According to r2SCAN, a 2D form of Se<sub>4</sub>TiZr has an electron affinity (EA) of 5.47 eV. At the optB88-vdW level, a 2D form of HfSe<sub>8</sub>Sn<sub>3</sub> in #164 (2 ML) shows an electron affinity (EA) of 5.93 eV. At the HSE06 level, the (110) facet of rock salt barium sulfide (11.2 Å thick film) shows an electron affinity (EA) of 1.77 eV. In experiments on BaS (cubic, Fm-3m), the electron affinity is 0.84 eV (800 K). According to LDA, a 2D form of boron nitride in #42 (2 ML) has an electron affinity (EA) of 2.07 eV. In the lab, BN (cubic, F-43m) shows an electron affinity of -0.3 eV. At the LDA level, the (100) surface of CdHgZnTe3 in Imm2 (6.7 Å film) shows an electron affinity (EA) of 4.01 eV. According to PBEsol, the (10-10) surface of wurtzite GaN in P63mc (5.6 Å film) has an electron affinity (EA) of 4.01 eV. Experiment gives the (10-10) surface of GaN (P63mc) an electron affinity of 4.06 eV ((10-10) face, scanning tunnelling spectroscopy in vacuum). According to r2SCAN, the (100) facet of α-potassium bifluoride (8.4 Å thick film) has an electron affinity (EA) of 0.85 eV. According to SCAN, a thin film exposing the (001) face of zirconia (about 8 Å thick, with sulfur in place of the outermost oxygen) has an electron affinity (EA) of 5.18 eV. At the LDA level, the (11-20) surface of Cd4HgS5 in R3m (8.4 Å film) shows an electron affinity (EA) of 4.75 eV. According to rSCAN, a 2D form of 4H-tin disulfide (2 ML) has an electron affinity (EA) of 5.35 eV. In the lab, SnS2 (P-3m1) shows an electron affinity of 4.24 eV. According to revPBE, a thin film exposing the (111) face of strontium fluoride (about 10 Å thick, with chlorine in place of the outermost fluorine) has an electron affinity (EA) of 2.71 eV. According to RPBE, the (010) surface of SiGe in Imm2 (6.5 Å film, hydrogen-capped) has an electron affinity (EA) of 3.70 eV. At the r2SCAN level, the (100) facet of CSi<sub>5</sub> in #119 (7.1-Å-thick slab passivated with hydrogen) shows an electron affinity (EA) of 3.89 eV. At the PW91 level, the (0001) facet of β-silicon nitride (5.9 Å thick film) shows an electron affinity (EA) of 4.01 eV. Measurements on Si3N4 (amorphous) find an electron affinity of 2.1 eV. At the rVV10 level, a 2D form of tetragonal tin monoxide (3 ML) shows an electron affinity (EA) of 3.98 eV. In experiments on SnO (P4/nmm), the electron affinity is 3.8 eV (printed film about 4 nm thick, UPS). According to PBE+D3, a 2D form of GaInS<sub>2</sub> in #164 (4 ML) has an electron affinity (EA) of 4.59 eV. According to HSE06, the (10-10) surface of wurtzite AlP in P63mc (6.7 Å film) has an electron affinity (EA) of 3.65 eV. At the SCAN level, the (11-20) facet of Cd<sub>5</sub>S<sub>3</sub>Se<sub>2</sub> in #160 (6.3 Å thick film) shows an electron affinity (EA) of 4.00 eV. At the r2SCAN level, the (11-20) facet of CdMgSSe in #156 (12.5 Å thick film) shows an electron affinity (EA) of 3.78 eV. According to r2SCAN, the (010) surface of In2GaAlAs4 in Cm (10.4 Å film) has an electron affinity (EA) of 4.14 eV. According to optB88-vdW, a 2D form of GaIn<sub>3</sub>Se<sub>4</sub> in #6 (1-layer-thick film) (remark: doubtful) has an electron affinity (EA) of 4.73 eV. According to LDA, the (11-20) facet of Al<sub>4</sub>N<sub>3</sub>P in #156 (4.9 Å thick film) has an electron affinity (EA) of 3.82 eV. According to SCAN, the (11-20) surface of GaAl4P5 in R3m (7.8 Å film) has an electron affinity (EA) of 4.29 eV. At the r2SCAN level, the (001) facet of iron(III) tantalate in #14 (5.1 Å thick film) (remark: not the ground state) shows an electron affinity (EA) of 5.37 eV.